Calculated properties

r²SCAN predicts that In3S4 in Cmmm (under uniaxial strain of -3% in the [010] direction, other dimensions fixed) (remark: doubtful) has an elastic strain energy of 8.593 meV per atom. r²SCAN gives CoAg8 in I4/mmm a density of states within about 0.2 eV of the Fermi energy of 0.285 states/eV per atom, a spin polarisation near the Fermi level of -13.52 % and a highest spin magnetic moment among all atomic sites of 1.999 μB. GGA-PBEsol gives CoCuF4 in Immm a density of states within about 0.4 eV of the Fermi energy of 0.819 states/eV per atom, a spin polarisation near the Fermi level of -32.06 % and a highest spin magnetic moment among all atomic sites of 2.805 μB. optB88-vdW gives PtNp in Cmcm ((001) plane strained biaxially by +2%) a magnetization M of 1.94 μ_B/atom. GGA-PBEsol gives Ni3Co5Ru2 in P3m1 an E_f of 0.10 eV atom⁻¹. GGA-PBEsol gives Cu2CdO4 in I41/a (+3% biaxial strain in the (001) plane, other dimensions held) a calculated minimum direct band gap of 0.388 eV. r2SCAN+rVV10 predicts that Pt2W2S3Se5 in Pm has a calculated density of 8.408 g/cc, a mean NN distance of 2.455 Å, a cell length a of 6.087 Å, a cell length b of 3.476 Å, a lattice constant c of 11.66 Å and a β angle of the conventional unit cell of 90.73 deg. Measurements on WNiO4 (P2/c) find an optical gap of 3.0 eV (from a Tauc plot that assumes an indirect gap, at room temperature, by optical absorption, on a platelet of compacted powder). PBEsol+DMFT predicts that monoclinic WNiO4 (ε_biax = +2% in the (010) plane, all other strains zero) has a calculated energy gap of 3.15 eV. rev-vdW-DF2 gives PbH3Br in Cmc21 (at 7.5 GPa) an average electron effective mass of 0.25 m₀. r²SCAN gives Al3InP3Sb in Pmm2 a maximum first-shell bond length around aluminum of 2.612 Å. r²SCAN predicts that Si2C3 in R3m (at 2 GPa) has a density of states within about 0.2 eV of the Fermi energy of 0.054 states/eV per atom. LDA predicts that ReWS2Te2 in Cm has a density of states within about 0.4 eV of the Fermi energy of 0.203 states/eV per atom.